DFT results

## magnesium gallium bismuth oxide (Mg<sub>2</sub>GaBiO<sub>6</sub>) in R3, -1.5% (10-10) biaxial strain
PBEsol0 results
calculated energy band gap: 3.8 eV

## Sr3Ga2SnSi in Imm2
hybrid DFT (HSE06) results
calculated energy band gap: 0.0 eV

## InCdPTe in R3m
evGW0@r²SCAN results
calculated energy band gap: 0.6 eV

## NbTaZr<sub>2</sub>O<sub>8</sub>F<sub>2</sub> in P2
DD-RSH-CAM results
calculated energy band gap: 6.2 eV

## Mg-Y-Pd compound Mg<sub>2</sub>YPd<sub>2</sub> in I4/mmm
hybrid DFT (HSE06) results
calculated energy band gap: 0.0 eV

## barium copper oxide (Ba<sub>2</sub>CuO<sub>3</sub>) in Immm
HSE03 results
calculated energy band gap: 0.0 eV

## Ni-Cu compound NiCu<sub>3</sub> in I4/mmm
hybrid DFT (HSE06) results
calculated energy band gap: 0.0 eV
observed: Cu0.75Ni0.25 (alloy, Fm-3m): band gap 0 eV (metallic, no gap)

## gallium tantalate in Cmmm
DFT-PBEsol results
calculated energy band gap: 2.1 eV
observed: GaTaO4 (P2/c): band gap 4.61 eV (powder, diffuse reflectance)

## rock-salt gallium antimonide
DFT-PBEsol results
calculated energy band gap: 0.0 eV
observed: GaSb (zincblende, F-43m): band gap 0.73 eV (300 K)

## Ga<sub>4</sub>NP<sub>2</sub>As in Cm
TPSSh results
calculated energy band gap: 0.3 eV

## Al<sub>3</sub>P<sub>2</sub>Sb in P3m1, uniaxial strain ∥ [11-20]: -0.8%
DFT-PBEsol results
remark: doubtful: the gap is so narrow that the bands may be crossed or inverted
calculated energy band gap: 0.0 eV

## CoCu2In2 in P3m1
hybrid DFT (HSE06) results
calculated energy band gap: 0.0 eV

## Au2BrI in P42cm
evGW@r²SCAN results
calculated energy band gap: 2.8 eV

## Sc2TiCu3 in Cmmm
rev-vdW-DF2 results
calculated energy band gap: 0.0 eV

## strontium hafnium sulfide (Sr<sub>2</sub>HfS<sub>4</sub>) in I4/mmm
r²SCANh results
calculated energy band gap: 1.5 eV

## Cd4Pd2GaAl in P-6m2, on the lattice of Mg4Pd2GaAl
hybrid DFT (HSE06) results
calculated energy band gap: 0.0 eV

## ordered Sn<sub>0.5</sub>Si<sub>0.5</sub>O<sub>2</sub> in I-4, under 5 GPa
DD-RSH-CAM results
calculated energy band gap: 6.9 eV

## YNiHgGe2 in I-4m2
LDA (VWN) results
calculated energy band gap: 0.0 eV

## Cu-Rh-Pt-Al compound CuRhPt<sub>2</sub>Al<sub>4</sub> in P4mm
hybrid DFT (HSE06) results
calculated energy band gap: 0.0 eV

## Ba-Zn-Ga compound BaZnGa<sub>3</sub> in I-4m2
DFT-PBEsol results
calculated energy band gap: 0.0 eV

## LiGaGe in F-43m, on the lattice of LiAlGe
DFT (LDA) results
calculated energy band gap: 0.0 eV

## RbHgAlF6 in P312
DD-r²SCANH+SOC results
calculated energy band gap: 8.8 eV

## CuMg3Zn2 in Amm2
DFT-PBEsol results
calculated energy band gap: 0.0 eV

## NbCsOBrCl<sub>3</sub> in P1, lattice fixed to that of CsVOBrCl<sub>3</sub>
DFT-PBEsol results
calculated energy band gap: 2.0 eV